How well do first-principles methods describe CeVO4 (I41/amd)?

### Lattice constant c
| source | value | notes |
|---|---|---|
| PBEsol | 6.395 Å | calculated |
| PBE+U | 6.48 Å | calculated |
| optB86b-vdW | 6.452 Å | calculated |
| LDA | 6.347 Å | calculated |
| PBE | 6.476 Å | calculated |
| BEEF-vdW | 6.558 Å | calculated |
| PBE0 | 6.476 Å | calculated |
| HSE06 | 6.475 Å | calculated |
| r2SCANh | 6.489 Å | calculated |
| SCAN | 6.447 Å | calculated |
| revTPSS | 6.443 Å | calculated |
| PBE+D3 | 6.449 Å | calculated |
| r2SCAN0 | 6.474 Å | calculated |
| r²SCAN | 6.464 Å | calculated |
| lab | 6.497 Å | powder |
| lab | 6.496 Å | 300 K, powder XRD |

### Density
| source | value | notes |
|---|---|---|
| r2SCAN+U | 4.76 g/cm³ | calculated |
| PBE | 4.81 g/cm³ | calculated |
| lab | 4730 kg/m³, or 4.73 g/cm³ | 295 K |

### Bulk modulus
| source | value | notes |
|---|---|---|
| PBE0 | 118 GPa | calculated |
| PET-OMat, Reuss's bound at 300 K, on a structure that the potential relaxed and DFT didn't | 87.3 GPa | calculated |
| HSE06+D3 | 127 GPa | calculated |
| rev-vdW-DF2 | 114 GPa | calculated |
| r2SCAN+rVV10 | 112 GPa | calculated |
| LDA | 137 GPa | calculated |
| r²SCAN | 109 GPa | calculated |
| PBE | 98 GPa | calculated |
| HSE06 | 117 GPa | calculated |
| r2SCANh | 121 GPa | calculated |
| r2SCAN, Reuss's bound, as under hydrostatic pressure | 106 GPa | calculated |
| HSEsol | 126 GPa | calculated |
| PBEsol | 122 GPa | calculated |
| MS2 | 109 GPa | calculated |
| lab | 125 GPa | zircon, powder, 300 K, high-pressure synchrotron XRD |
| lab | 118.9 GPa | zircon, high-pressure powder XRD |
| lab | 112 GPa | powder, high-pressure XRD |